First-principles data

- α-cesium fluorosulfinate, (001) in-plane biaxial strain of -3%, no out-of-plane cell relaxation: DFT (PBEsol) (remark: doubtful: the k-points may have missed a band edge, or a crossing of bands) electron effective mass 3.39 m_0
- HfZrTiN3 [#12], +0.5% isotropic strain within the (001) plane: DFT (PBEsol) volume per atom 10.9 A^3/atom
- Fe7CoNi6 [#123], +2.4% uniaxial deformation along [001]: MACE-MPA-0 (machine-learned potential) strain energy Es 3.853 meV per atom, applied uniaxial stress (σ > 0 for tension) 4.603 GPa
- Sc3In2AlN6 [#12], +3% isotropic strain within the (001) plane: PET-OMat-S (machine-learned potential) strain energy Es 24.25 meV per atom, average in-plane stress (σxx + σyy)/2 (tensile > 0) 10.73 GPa
- NaTlZn2H6 [P4/mmm], at 5 GPa: DFT-LDA volume per atom 9.4 A^3/atom
- γ-copper monoiodide [#216], at 4 GPa: HSE06 hybrid DFT calculated energy gap 2.86 eV; vs experiment: CuI (γ, F-43m) at ambient pressure: band gap = 3.1 eV (direct)
- WMo3S7Se [#156]: GFN1-xTB (tight binding) (remark: doubtful: it relaxed to a cell whose proportions differ from the given one's by over 8%) volume per atom 17.8 A^3/atom
- As3In2GaSe6Te3, sheet, on the lattice of Sb3In2GaSe6Te3: DFT (PBE) (remark: doubtful) CBM depth below vacuum 4.15 eV
- TaNbN2 [#164], lattice fixed to that of TaMoN2: DFT (PBE) avg. NN distance rNN 2.204 Å, average distance from the Nb site to its 6 nearest neighbors 2.214 Å
- TiCu3O4 [#10]: r2SCAN meta-GGA d_min(O–first shell) 1.793 Å, maximum first-shell O–neighbour separation r_max 2.023 Å
- InGaNSb [#25]: DFT (PBE) density 6.102 g cm⁻³, avg. NN distance rNN 2.241 Å, unit cell dimension a 3.300 Å, lattice parameter b 4.299 Å, lattice constant c 6.145 Å, average distance from the N site to its 4 nearest neighbors 2.143 Å
- TaWNbP3 [#8]: r2SCAN meta-GGA density 9.919 g cm⁻³, avg. NN distance rNN 2.490 Å, unit cell dimension a 8.677 Å, lattice parameter b 3.294 Å, lattice constant c 6.582 Å, lattice angle β of the conventional cell 101.5 °
- PtNi3Ge4 [#6]: PET-OMat-S (machine-learned potential) volume per atom 14.5 A^3/atom
- WC-type molybdenum monocarbide, +0.5% uniaxial deformation along [0001]: DFT (PBE) unit cell dimension a 2.914 Å, lattice constant c 2.842 Å, density 8.578 g cm⁻³, avg. NN distance rNN 2.202 Å, d_min(C–first shell) 2.202 Å, maximum first-shell C–neighbour separation r_max 2.202 Å; vs experiment: unstrained MoC (WC type, P-6m2): density = 8.774 g/cm³ (298 K, theoretical, from lattice constants); unstrained MoC (γ, hexagonal, P-6m2): a = 2.9 Å
- 1T-HfSe2 [P-3m1], +3% biaxial strain in the (0001) plane: rev-vdW-DF2 lowest q = 0 optical phonon frequency ν_opt (minus sign if imaginary) 91.27 cm⁻¹
- zirconium(IV) silicate [#11]: MACE-MPA-0 (machine-learned potential) enthalpy of formation -3.08 eV per atom; vs experiment: ZrSiO4 (zircon, I41/amd): formation enthalpy = -2033.4 kJ/mol
- cubic BaTiO3 [Pm-3m]: DFT (PBEsol) calculated energy gap 1.77 eV; vs experiment: band gap = 3.41 eV (thermal gap from high-temperature equilibrium conductivity (above 600 C), conductivity minimum vs PO2)
- Hf2SnGeO8 [Immm], -0.5% biaxial strain in the (100) plane: PET-OMAD-S+D3(BJ) (machine-learned potential) volume per atom 11.4 A^3/atom
- SrTiO2Se [Pmm2]: DFT (PBEsol) calculated energy gap 1.19 eV
- Na3LiZn2S4 [#44], at 20 GPa: DFT-LDA electron effective mass 0.30 m_0
- 2H β-gallium monoselenide, +1.6% isotropic strain within the (0001) plane: HSEsol calculated energy gap 1.24 eV; vs experiment: unstrained GaSe (hexagonal, P63/mmc): band gap = 2.09 eV
- rock-salt sodium iodide, -4.5% uniaxial deformation along [111]: r2SCAN meta-GGA (remark: doubtful: differences from other cells or methods may come from unequal k-meshes, smearings or other settings) lowest q = 0 optical phonon frequency ν_opt (minus sign if imaginary) 115.8 cm⁻¹
- YPt2Si2 [#129]: MACE-MPA-0 (machine-learned potential) enthalpy of formation -1.10 eV per atom
- YInAlN3 [P3m1]: r2SCAN meta-GGA (remark: without LO-TO splitting) highest Γ-point phonon frequency 649 cm⁻¹
- Pt2NiGe2 [Amm2]: MACE-MPA-0 (machine-learned potential) lowest q = 0 optical phonon frequency ν_opt (minus sign if imaginary) 48.76 cm⁻¹
- Ge3Si7 [#44], -1.5% isotropic strain within the (001) plane: DFT (PBE) volume per atom 21.0 A^3/atom
- GeSi3C4 [#8]: GFN1-xTB (tight binding) volume per atom 11.5 A^3/atom
- MgCu2 [I4/mmm], -1.5% uniaxial strain along [100]: PBE+D3(BJ) electronic density of states near the Fermi level (within about 0.2 eV) 0.303 states/eV per atom, average electron speed at the Fermi level 10.69 10⁵ m/s, applied uniaxial stress (σ > 0 for tension) 0.799 GPa
- KAlTi2O6 [#38]: r²SCAN0 calculated Eg^dir 5.926 eV
- Ge4Si [#12]: DFT (PBEsol) calculated Eg^dir 0.569 eV; vs experiment: Si0.2Ge0.8 (hexagonal (lonsdaleite, 2H) random alloy, P63/mmc): band gap = 0.57 eV (nanostructure, 4 K, photoluminescence)
- Nb6PbSn [#200]: PET-OMAD-S (machine-learned potential) lowest q = 0 optical phonon frequency ν_opt (minus sign if imaginary) 74.35 cm⁻¹
- HfSnO4 [#65], +3% isotropic strain within the (001) plane: HSE06@PBE calculated Eg^dir 3.893 eV